{"compound": "ordered Sn0.25Si0.75C", "space_group": "No. 156", "system": "+1% biaxial strain in the (0001) plane", "method": "PBE", "cell volume per atom [A^3/atom]": 12.1}
{"compound": "Ga2LiNaSe4", "space_group": "No. 20", "system": "+1% uniaxial strain along [010]", "method": "PBEsol", "cell volume per atom [A^3/atom]": 25.6}
{"compound": "Fe2GeLaSi", "space_group": "No. 129", "method": "PBE", "cell volume per atom [A^3/atom]": 16.9}
{"compound": "ordered Mg0.5Zn0.5O", "space_group": "No. 8", "system": "+1% biaxial strain in the (010) plane", "method": "rigid-ion Morse (force field)", "cell volume per atom [A^3/atom]": 11.9}
{"compound": "LiO4V2", "space_group": "No. 11", "system": "-1.5% uniaxial strain along [001]", "lab value": "unstrained LiO4V2 (Fd-3m): volume 10.00 Å³/atom (295 K, diffraction)", "method": "SevenNet-l3i5 (machine-learned potential)", "cell volume per atom [A^3/atom]": 11.7}
{"compound": "Hf5CrSb9", "space_group": "P4/n", "method": "PBE", "cell volume per atom [A^3/atom]": 23.5}
{"compound": "Ge2Mn4Si2Tb3", "space_group": "No. 71", "method": "PBE", "cell volume per atom [A^3/atom]": 18.4}
{"compound": "BInSb2", "space_group": "No. 115", "system": "+2% biaxial strain in the (001) plane", "method": "PBE", "cell volume per atom [A^3/atom]": 27.1}
{"compound": "BOScTa", "space_group": "No. 187", "method": "PBEsol", "cell volume per atom [A^3/atom]": 11.9}
{"compound": "MgO4Ti2 spinel", "space_group": "No. 227", "method": "PBE", "cell volume per atom [A^3/atom]": 11.1}
{"compound": "In2SeS", "space_group": "R3m", "method": "PBE+D3(BJ)", "cell volume per atom [A^3/atom]": 27.5}
{"compound": "BeHgTe4Zn2", "space_group": "No. 5", "method": "PBE", "cell volume per atom [A^3/atom]": 30.1}
{"compound": "KLaO6Zr2", "space_group": "No. 121", "system": "+2.4% biaxial strain in the (001) plane", "method": "PBEsol", "cell volume per atom [A^3/atom]": 14.1}
{"compound": "CFeMn2Sn", "space_group": "No. 123", "system": "+3% uniaxial strain along [100]", "method": "PBE", "cell volume per atom [A^3/atom]": 11.9}
{"compound": "ordered Sn0.25Ge0.75", "space_group": "No. 115", "system": "+2% biaxial strain in the (100) plane", "method": "optB88-vdW", "cell volume per atom [A^3/atom]": 28.0}
{"compound": "LaRu4P12", "space_group": "Im-3", "method": "r2SCAN+D3(BJ)-ATM", "cell volume per atom [A^3/atom]": 15.4}
{"compound": "CoRh", "space_group": "No. 156", "system": "-1.2% biaxial strain in the (0001) plane", "method": "MACE-MPA-0 (machine-learned potential)", "cell volume per atom [A^3/atom]": 12.7}
{"compound": "MgZr3", "space_group": "No. 221", "method": "PET-OMat-S (machine-learned potential)", "cell volume per atom [A^3/atom]": 22.4}
{"compound": "AlGaSe3", "space_group": "No. 12", "method": "PBE", "cell volume per atom [A^3/atom]": 23.8}
{"compound": "GeNi", "space_group": "No. 194", "lab value": "GeNi (Pnma): volume 13.40 Å³/atom (diffraction)", "method": "PBEsol", "cell volume per atom [A^3/atom]": 13.6}
{"compound": "MnWF6", "space_group": "R-3", "system": "+1.6% biaxial strain in the (0001) plane", "method": "PBE", "cell volume per atom [A^3/atom]": 16.8}
{"compound": "MoSi6W2", "space_group": "No. 12", "system": "-1% biaxial strain in the (001) plane", "method": "MACE-MPA-0 (machine-learned potential)", "cell volume per atom [A^3/atom]": 13.3}
{"compound": "Pb4GeSn3", "space_group": "P2", "system": "+1% uniaxial strain along [001]", "method": "LDA", "cell volume per atom [A^3/atom]": 33.6}
{"compound": "AsIn3P2", "space_group": "No. 119", "method": "PBEsol", "cell volume per atom [A^3/atom]": 26.3}
{"compound": "ordered AlP0.5Sb0.5", "space_group": "No. 160", "system": "-1% biaxial strain in the (0001) plane", "method": "r2SCAN+rVV10", "cell volume per atom [A^3/atom]": 24.2}
{"compound": "ordered Hf0.5Zr0.5", "space_group": "No. 187", "method": "LAK", "cell volume per atom [A^3/atom]": 24.1}
{"compound": "As2Ga2In3P3", "space_group": "No. 44", "method": "PET-OMat-S (machine-learned potential)", "cell volume per atom [A^3/atom]": 25.3}
{"compound": "InN4Sc2Y", "space_group": "No. 25", "system": "-2% biaxial strain in the (001) plane", "method": "r2SCAN", "cell volume per atom [A^3/atom]": 12.2}
{"compound": "antifluorite Na2Te", "system": "+2.4% uniaxial strain along [111]", "lab value": "unstrained Na2Te (Fm-3m): volume 32.42 Å³/atom (diffraction)", "method": "PW91", "cell volume per atom [A^3/atom]": 33.2}
{"compound": "C5CrHf2Ti2", "space_group": "No. 166", "method": "PET-OMat-S (machine-learned potential)", "cell volume per atom [A^3/atom]": 10.8}
{"compound": "Al4NPAs2", "space_group": "R3m", "system": "at 3 GPa", "method": "r2SCAN", "cell volume per atom [A^3/atom]": 18.3}
{"compound": "Li2Mn3NiO8", "space_group": "No. 166", "method": "PET-OMat-S (machine-learned potential)", "remark": "not the ground state", "cell volume per atom [A^3/atom]": 10.2}